DFT results

Au5S2Br (space group Cmme) | r2SCAN+rVV10 | volume: 24 Å³/atom
orthorhombic Ba2ZnF6 (space group #64) | DFT (r2SCAN) | theoretical band gap: 5.8 eV
tetragonal Mg3Zn2As2Te2 (space group #115) | r2SCANh | net moment: 0.0 μB/atom
BaZn(BO3)F (space group P-6) | hybrid DFT (HSE06) | theoretical band gap: 5.4 eV; vs expt.: optical gap = 5.56 eV (UV cut-off)
monoclinic TlGd3O6 (space group #12) | DFT (r2SCAN) | energy of formation: -3.0 eV/atom
monoclinic AgGaSiSe4 (space group #7) | r2SCAN+rVV10 | net moment: 0.0 μB/atom
orthorhombic CeSmAl2O6 (space group #26) | DFT-PBE (remark: 4f moments left out) | net moment: 0.1 μB/atom
monoclinic Cs2BaP2O7 (space group #5) | DFT (r2SCAN) | density: 4.26 g/cm³ | energy above competing phases: 7 meV/atom | cohesive energy: 5.20 eV/atom
monoclinic NaBPO4F (space group #4) | DFT (r2SCAN) | net moment: 0.0 μB/atom
MnO2 (space group Pnma) | r2SCAN+U | volume: 9 Å³/atom; vs expt.: MnO2 (P42/mnm): volume = 9.26 Å³/atom (diffraction)
tetragonal LiLaVO4 (space group #129) | r2SCAN+U | theoretical band gap: 1.2 eV
monoclinic NaY(PO4)F (space group #12) | DFT (r2SCAN) | energy of formation: -3.2 eV/atom